DFT results

Hf1 S1 Se1 (space group P3m1) | rev-vdW-DF2 | theoretical lowest direct bandgap: 1.630 eV
zirconium sulfide (ZrS₂) (space group P4₂/nmc) | HSE06@PBE | theoretical lowest direct bandgap: 1.979 eV
ordered Sc₀.₄In₀.₄Al₀.₂N (space group R3m), +2.4% (0001) biaxial strain | PBEsol | theoretical lowest direct bandgap: 1.693 eV
cubic Li₂S | PBE | theoretical lowest direct bandgap: 4.378 eV
lead tin oxide (PbSnO₃) (space group P4mm), in the PbTiO₃ lattice | PBEsol (remark: doubtful) | theoretical lowest direct bandgap: 2.739 eV; vs experiment: unstrained PbSnO3 (Fd-3m): band gap = 2.8 eV (powder, UV-vis diffuse reflectance)
delta-MgB₂H₈, -0.5% (100) biaxial strain | optB86b-vdW | theoretical lowest direct bandgap: 5.367 eV
F1 H1 Mg1 (space group F4̄3m) | TPSS | theoretical lowest direct bandgap: 4.831 eV
h-BN, +1.5% (0001) biaxial strain | GW (G0W0@PBE) | theoretical lowest direct bandgap: 4.951 eV; vs experiment: BN (hexagonal (h-BN), P63/mmc): smallest direct gap = 6.4 eV (film, 300 K, photocurrent spectroscopy)
ordered Hf₀.₂₅Zr₀.₇₅O₂ (space group I4̄2m) | HSE06@PBE | theoretical lowest direct bandgap: 6.253 eV
ordered Mg₀.₅Zn₀.₅Se (space group R3m), +1.5% strain applied along the [112̄0] axis | HSE06@PBE | theoretical lowest direct bandgap: 2.569 eV
S1 Se2 Zn3 (space group Cmc2₁), -1.5% (100) biaxial strain | GLLB-SC | theoretical lowest direct bandgap: 2.836 eV
lead cadmium telluride (PbCdTe₂) (space group P3m1) | HSE03 | theoretical lowest direct bandgap: 1.758 eV
ordered In₀.₄Al₀.₆P₀.₄As₀.₆ (space group R3m), external pressure of 2 GPa | HSE06 | theoretical lowest direct bandgap: 1.773 eV
gallium aluminum antimonide (GaAl₂Sb₃) (space group P3m1), external pressure of 2 GPa | HSE06@PBE | theoretical lowest direct bandgap: 1.302 eV
ordered Mg₀.₅Cd₀.₂₅Zn₀.₂₅O (space group P3m1), +2.25% [11̄00]/[0001] shear strain | GW (G0W0@PBE) | theoretical lowest direct bandgap: 2.064 eV
zinc indium oxide (Zn₂In₂O₅), atomically thin sheet | HSE06@PBE | theoretical lowest direct bandgap: 2.942 eV